Calculated properties

WMoS4 (Cm), sheet, 1 layer by PBE+D3(BJ) -> formation energy -0.88 eV/atom
(110)-oriented orthorhombic FeCoB surface (Fmmm), t_film = 3.6 Å by PBE -> density of states within about 0.2 eV of the Fermi level 0.819 states/eV per atom, spin polarisation near the Fermi level -42.88 %, largest spin moment on one atom 2.423 μB
BaZrO3 (I4/mcm), F substituting for O (site 1 of 2), 1 in 18 by SevenNet-0 (machine-learned potential) -> substitution energy -0.13 eV
(11-20)-oriented trigonal CdZnS2 surface (P3m1), t_film = 7.9 Å by PBEsol -> surface energy 0.37 J/m2
Ti2HfSnS8 (C222) by optB88-vdW (remark: doubtful: the gap is so narrow that the bands may be inverted) -> hole mass (harmonic mean over directions) 0.916 m_e
orthorhombic perovskite rubidium niobate, neutral oxygen vacancy (next to 1 Nb), 30-atom supercell, elemental reference states by PBEsol -> formation energy 4.72 eV
monoclinic In2GaSe3 (Cm), 2D sheet, layer count 1 by PBE+D3(BJ) -> mean electron effective mass 0.17 m_e
trigonal YGaIn4N6 (P-3m1) by HSE06@PBE -> calculated band gap 1.52 eV
trigonal sodium tellurate(IV) (P-3) by MACE-MPA-0 (machine-learned potential) -> shear modulus (Hill average) 15.95 GPa, Young's modulus (Hill average) 40.87 GPa, elastic constant C11 73.58 GPa, elastic constant C12 24.81 GPa, elastic constant C13 7.27 GPa, elastic constant C33 59.47 GPa
Hf3ZrS8 (P2/m) by rev-vdW-DF2 -> formation energy -1.81 eV/atom
(100)-oriented tetragonal HfZrC2 surface (P4/nmm), t_film = 8.2 Å by PBE (remark: doubtful: it includes the strain energy of another functional's geometry) -> surface energy 3.46 J/m2
Sb2Te3 (R-3m), sheet, 3 layers by r²SCAN+D3(BJ) -> electron affinity 4.29 eV
Sc5Ta5Ge6 (Pm), neutral Ge vacancy (site 1 of 6), 32-atom cell, from the pure elements by r2SCAN -> formation energy 3.59 eV
TaNbVN3 (P-6), S substituting for N, 5.56% S by PBEsol -> lattice constant a 5.126 Å, lattice constant c 2.829 Å, mean distance from the doped site to its 5 nearest neighbours 2.279 Å, change in volume per atom 2.844 %
(001)-oriented cubic magnesium monoxide surface (Fm-3m), t_film = 4.3 Å by PBE -> mean distance to the nearest neighbour 2.124 Å, distance between the film's outermost nuclei 2.187 Å, shortest distance between two atoms 2.124 Å
Na2MgCl4 (Pbam) by PBEsol -> volume 21.9 Å³/atom
Ga2PAs, (100)-oriented film, ~8 Å slab cut parallel to {11-20} of the hexagonal parent structure, with N occupying the outermost As sites by HSE06@PBE -> ionization energy 5.84 eV
trigonal MoSeTe (P-3m1), 2D sheet, layer count 4 by r²SCAN+D3(BJ) -> hole mass (harmonic mean over directions) 0.808 m_e
(0001)-oriented hexagonal Li3Ag surface (P63/mmc), t_film = 4.6 Å by PBEsol -> mean distance to the nearest neighbour 2.629 Å, distance between the film's outermost nuclei 2.380 Å, shortest distance between two atoms 2.629 Å
(100)-oriented rock-salt germanium(II) telluride surface, t_film = 6.0 Å by PBEsol -> electron affinity 3.47 eV; vs measured: GeTe (R3m): electron affinity = 4.2 eV (2e+20 carriers per cm³, from Al-Al2O3-GeTe junction, tunnelling)
rhombohedral Bi2Te2Se (R-3m), 2D sheet, layer count 1 by LDA -> electron affinity 4.74 eV
(010)-oriented orthorhombic IrPtSi2 surface (Pmc21), t_film = 18.2 Å by PET-OMAD-S (machine-learned potential) -> surface energy 2.36 J/m2
zinc-blende indium monoantimonide (F-43m) by MS2 -> volume 34.6 Å³/atom; vs measured: volume = 33.98 Å³/atom (diffraction)
rhombohedral Li4PtPdGa2 (R3m), silicon-for-gallium substitution (next to 4 Li, 1 Pd and 3 Pt), 1 of 8 replaced by PBE -> lattice constant a 4.283 Å, lattice constant c 21.01 Å, mean distance from the doped site to its 8 nearest neighbours 2.548 Å, change in volume per atom -1.073 %
W2CoB2 (Immm), (100) surface, 9.5 Å film by PBEsol -> work function 4.82 eV
BaMg14Ga (Amm2), Ag substituting for Mg (site 1 of 7), 1 in 28 by LDA -> substitution energy -0.28 eV
monoclinic Ta6B4AlSi (C2/m) by PBE (remark: doubtful: it includes the strain energy of another functional's geometry) -> formation energy -0.44 eV/atom
(001)-oriented monoclinic TiGe2O6 surface (C2), t_film = 5.8 Å by PBEsol -> electron affinity 4.69 eV
tetragonal lithium cobalt(II) phosphate (I-4) by PBEsol -> lattice constant a 4.750 Å, lattice constant c 7.321 Å
LiZn (Fd-3m) by PBE+D3(BJ) -> calculated band gap 0.00 eV
TiTaCoAl3 (Amm2), (010) surface, 5.6 Å film by PBEsol -> net magnetic moment 0.07 μB/atom
(100)-oriented orthorhombic ZrPtGe2 surface (Pmn21), t_film = 6.2 Å by PBE -> surface energy 1.12 J/m2